DFT results

[r2SCAN] Y4SiTe3 in Cmmm, #65: average volume per atom = 28.5 Å³ per atom
[r2SCAN] NdScB2O6 in R-3, #148: average volume per atom = 11.5 Å³ per atom
[r2SCAN] SnAs2F12 in P2_13, #198: average volume per atom = 13.9 Å³ per atom
[r2SCAN] Sc2Hf4Ta2C7 in P-3m1: average volume per atom = 13.0 Å³ per atom
[r2SCAN+rVV10] HfTmTlSe4 in P-1, #2: average volume per atom = 29.6 Å³ per atom
[r2SCAN+rVV10] Ba8Bi4Rh3IrO20 in P1: average volume per atom = 16.1 Å³ per atom
[r2SCAN] Mn2FeAlC in P4/mmm: average volume per atom = 11.9 Å³ per atom
[r2SCAN] La16OTe31 in Cm, #8: average volume per atom = 32.6 Å³ per atom
[HSE06] Bi12AuTa3O28 in P1: average volume per atom = 14.9 Å³ per atom
[r2SCAN] ScTiNb2C3N in P21/m: average volume per atom = 11.0 Å³ per atom
[r2SCAN] Al14Ga8Mg3Sr8Li7N31 in P1, #1: average volume per atom = 12.0 Å³ per atom
[r2SCAN] TlZr4O2N3 in R-3m: average volume per atom = 14.2 Å³ per atom
[r2SCAN] In2BeO4 in Pnma, #62: average volume per atom = 11.3 Å³ per atom
[vdW-DF-cx] K2Pb2O3 in I213: average volume per atom = 21.2 Å³ per atom; vs observed: volume 21.31 Å³/atom (diffraction)
[r2SCAN] MoHf15C16 in R-3m, #166: average volume per atom = 12.3 Å³ per atom
[r2SCAN+U+rVV10] Co2Ni3BaO10 in Cmcm, #63, without spin polarization: average volume per atom = 13.0 Å³ per atom
[r2SCAN] TaCuS2 in P3m1, #156, without spin polarization: average volume per atom = 16.4 Å³ per atom
[r2SCAN] Ti4Na2O9 in P2_1/m, #11: average volume per atom = 12.6 Å³ per atom
[r2SCAN+rVV10] La2InO2 in I4/mmm: average volume per atom = 23.4 Å³ per atom
[r2SCAN] GaZnRh4CsAs2 in P4/mmm, #123: average volume per atom = 19.4 Å³ per atom
[HSE06] TlKSe2 in I4/mcm, #140: average volume per atom = 30.1 Å³ per atom
[r2SCAN+rVV10] CsIn2SbTe2 in P-4m2: average volume per atom = 38.2 Å³ per atom
[r2SCAN] CuPd6Fe in Fm-3m, #225: average volume per atom = 14.3 Å³ per atom
[r2SCAN+U] K3MoO5 in P4/nmm: average volume per atom = 20.3 Å³ per atom